Simulation summary

MgAgGaSe$_3$ (space group Cm, monoclinic) was studied in r2SCAN, where its energy of formation equals -0.82 eV per atom.
MgSc$_2$SiS$_6$ (space group R$\bar{3}$, rhombohedral) was studied in r2SCAN, where its bulk modulus equals 70 GPa.
C3IN (space group P21/m) (at 3 GPa) was studied in HSE06+D3 (remark: doubtful), where its hole mass (harmonic mean over directions) equals 2.661 m_e.
LiScRhSb (space group F$\bar{4}$3m, cubic) was studied in HISS, where its volume equals 16.1 Å³ per atom.
C$_4$H$_8$N$_{10}$O$_8$ (space group P$\bar{1}$, triclinic) was studied in rVV10, where its volume equals 9.7 Å³ per atom. In the lab, it shows a volume of 9.79 Å³/atom (296 K, diffraction).
CoNiIn$_{12}$ (space group I4/mmm, tetragonal) (-0.75% isotropic strain within the (110) plane) was studied in r2SCAN, where its volume equals 22.9 Å³ per atom.
Within r²SCAN+D3(BJ)-ATM, V$_2$CSb (space group P6$_3$/mmc, hexagonal) (+3% isotropic strain within the (0001) plane) is found to have a volume of 13.8 Å³ per atom.
Within MACE-MPA-0 (machine-learned potential), C40 TaSi2 (space group P6422) (+2% uniaxial strain along [11-20], other dimensions held) is found to have an energy relative to the unstrained cell of 8.053 meV/atom and a uniaxial stress, positive in tension of 8.749 GPa.
Within r2SCAN, HfMn$_2$As$_2$ (space group I4/mmm, tetragonal) (biaxially strained by +1% in the (110) plane, cell otherwise fixed) is found to have a mean distance to the nearest neighbour of 2.444 Å, a shortest distance from Hf to its first shell of neighbours of 3.080 Å and a longest distance from Hf to its first shell of neighbours of 3.431 Å.
In2Ga3As4Sb (space group I-4m2) (+2% uniaxial strain along [100]) was studied in r2SCAN, where its lattice constant c equals 29.52 Å, its density equals 5.404 g/cm³, its mean distance to the nearest neighbour equals 2.552 Å, its shortest distance from Ga to its first shell of neighbours equals 2.493 Å, its longest distance from Ga to its first shell of neighbours equals 2.519 Å and its mean transverse strain equals -0.469 %.
Within r2SCAN, Ti$_4$MnAg$_3$ (space group P4/mmm, tetragonal) is found to have a net moment of 0.30 μB per atom.
ScHfIrCo (space group F$\bar{4}$3m, cubic) (biaxially strained by +2% in the (110) plane, cell otherwise fixed) was studied in vdW-DF, where its net moment equals 0.22 μB per atom.
Mn$_4$Fe$_3$Pd (space group Fmmm, orthorhombic) was studied in TM, where its net moment equals 1.59 μB per atom.
Within MACE-MPA-0+D3(BJ) (machine-learned potential), CaHfSiGeO$_7$ (space group P1, triclinic) is found to have a lowest optical phonon at the zone centre (negative if imaginary) of 95.42 cm⁻¹.
Cd2GeSe4 (space group Ama2) was studied in LDA (remark: doubtful: it includes the strain energy of another functional's geometry), where its energy of formation equals -0.28 eV per atom.
Within BEEF-vdW, Ga$_2$SiO (space group I$\bar{4}$2d, tetragonal) is found to have a volume of 17.6 Å³ per atom.
Within HSE06, NaO$_2$Cl (space group Cmcm, orthorhombic) is found to have a volume of 16.3 Å³ per atom.
C$_{18}$H$_{16}$Se$_2$ (space group P2$_1$/c, monoclinic) was studied in r²SCAN+D3(BJ), where its volume equals 10.3 Å³ per atom.
Zn$_2$PtO$_4$ (space group Imma, orthorhombic) (ordered, space group Imma, 62% unlike pairs) was studied in r2SCAN, where its density of states within about 0.4 eV of the Fermi level equals 0.488 states/eV per atom and its energy relative to the Cmmm order equals 350.6 meV/atom.
Co$_2$AgSn$_4$ (space group R$\bar{3}$m, rhombohedral) was studied in HSE06 (remark: without LO-TO splitting), where its top optical phonon equals 219 cm⁻¹.
SiTe (space group Cmc2$_1$, orthorhombic) (initial space group Cmc21) was studied in LDA, where its shear modulus (Hill average) equals 21.21 GPa, its Young's modulus (Hill average) equals 52.47 GPa and its Poisson's ratio (Hill average) equals 0.237.
NaHgN$_3$O$_6$ (space group R3, rhombohedral) was studied in r2SCAN, where its volume equals 14.5 Å³ per atom.
Within PBEsol, Na$_2$MgTiS$_4$ (space group I$\bar{4}$2m, tetragonal) is found to have a bulk modulus of 34 GPa.
Within LDA, K2LiScBr6 (space group P4/mbm) is found to have an energy of formation of -1.96 eV per atom.